First-principles data

Q: What does PET-OMat-S (machine-learned potential) give for Co2 Ge2 Ni1 Pt1 Si2 (Pmm2) (SL with (m, n) = (1, 1)) (remark: doubtful)?
A: The volume is 13.1 Å³ per atom.

Task: estimate the MEAM (force field) result for Co3 Mn1 (Pmm2).
Answer: volume 11.2 Å³ per atom

Q: What does vdW-DF2 give for Ge2 Hf1 Ti1 (Amm2) (remark: doubtful: this method may have relaxed the cell to another structure than the given one)?
A: The volume is 19.3 Å³ per atom.

Q: What does SevenNet-l3i5 (machine-learned potential) give for La1 Nb1 O8 Sc1 Ta1 (Cm) (SL with (m, n) = (2, 2))?
A: The volume is 14.0 Å³ per atom.

Task: estimate the PBEsol result for Cd1 La1 Li1 Sb2 (Pmmm).
Answer: volume 25.2 Å³ per atom

Q: What does PBE+D3(BJ) give for S2 Se2 Sn1 Zr1 (P2/m) (SL with (m, n) = (2, 2))?
A: The volume is 24.0 Å³ per atom.

Task: estimate the Stillinger-Weber (force field) result for Cd3ZnTe2Se2 (Pm).
Answer: volume 29.4 Å³ per atom

Task: estimate the PET-OMat-S+D3(BJ) (machine-learned potential) result for lanthanum yttriate (LaYO3) (P3m1) (SL with (m, n) = (1, 1)).
Answer: volume 14.9 Å³ per atom

Q: What does MACE-MPA-0 (machine-learned potential) give for As1 Ga1 In1 P1 (Pmm2) (SL with (m, n) = (1, 1))?
A: The volume is 25.1 Å³ per atom.

Task: estimate the PET-OMat-S (machine-learned potential) result for Al2 Ge1 Si1 Y1 (P3m1) (SL with (m, n) = (3, 3)).
Answer: volume 20.6 Å³ per atom

Q: What does PBE give for aluminum orthovanadate (AlVO4) (P63mc)?
A: The volume is 21.5 Å³ per atom.

Q: What does MACE-MPA-0 (machine-learned potential) give for As2 Sc2 Se2 Zr1 (Pmmm)?
A: The volume is 22.6 Å³ per atom.

Task: estimate the PBEsol result for Al1 As1 Bi1 In1 (Pmm2).
Answer: volume 29.7 Å³ per atom

Task: estimate the PBE result for CsCaCl3 (P63/mmc).
Answer: volume 34.9 Å³ per atom

In experiments on Cd1 Hg1 O2 (C2/m), the volume is 15.04 Å³/atom (diffraction).
Task: estimate the PBEsol result for Cd1 Hg1 O2 (P4/nmm) (SL with (m, n) = (2, 2)).
Answer: volume 13.5 Å³ per atom

When WS2 (R3m) is measured, the volume is 17.74 Å³/atom (diffraction).
Task: estimate the GFN1-xTB (tight binding) result for 3R-tungsten disulphide.
Answer: volume 16.9 Å³ per atom

Q: What does PBEsol give for Cu1 Pt1 Ru1 Ti1 (Pmmm)?
A: The volume is 13.5 Å³ per atom.

Q: What does GFN1-xTB (tight binding) give for As1 Ga2 In2 P2 Sb1 (P3m1) (SL with (m, n) = (1, 1))?
A: The volume is 25.8 Å³ per atom.

Task: estimate the PBE+D3(BJ) result for In2Ga2SSe3 (P3m1).
Answer: volume 26.0 Å³ per atom

Task: estimate the MACE-MPA-0 (machine-learned potential) result for Ge1 Na4 O6 Si1 (Cm) (SL with (m, n) = (2, 2)).
Answer: volume 13.9 Å³ per atom

Experiment gives SrTiO3 (Pm-3m) a volume of 11.85 Å³/atom (diffraction).
Q: What does PBEsol give for cubic strontium titanium oxide?
A: The volume is 11.8 Å³ per atom.

Task: estimate the PBE+D3(BJ) result for Au3 Cu1 Sb4 (P2/m).
Answer: volume 22.2 Å³ per atom

Task: estimate the r2SCAN result for Al2 As2 Bi1 In1 (P3m1).
Answer: volume 27.5 Å³ per atom

Q: What does PET-OMAD-S (machine-learned potential) give for Ir1 Pd1 (P-6m2) (SL with (m, n) = (3, 3))?
A: The volume is 14.3 Å³ per atom.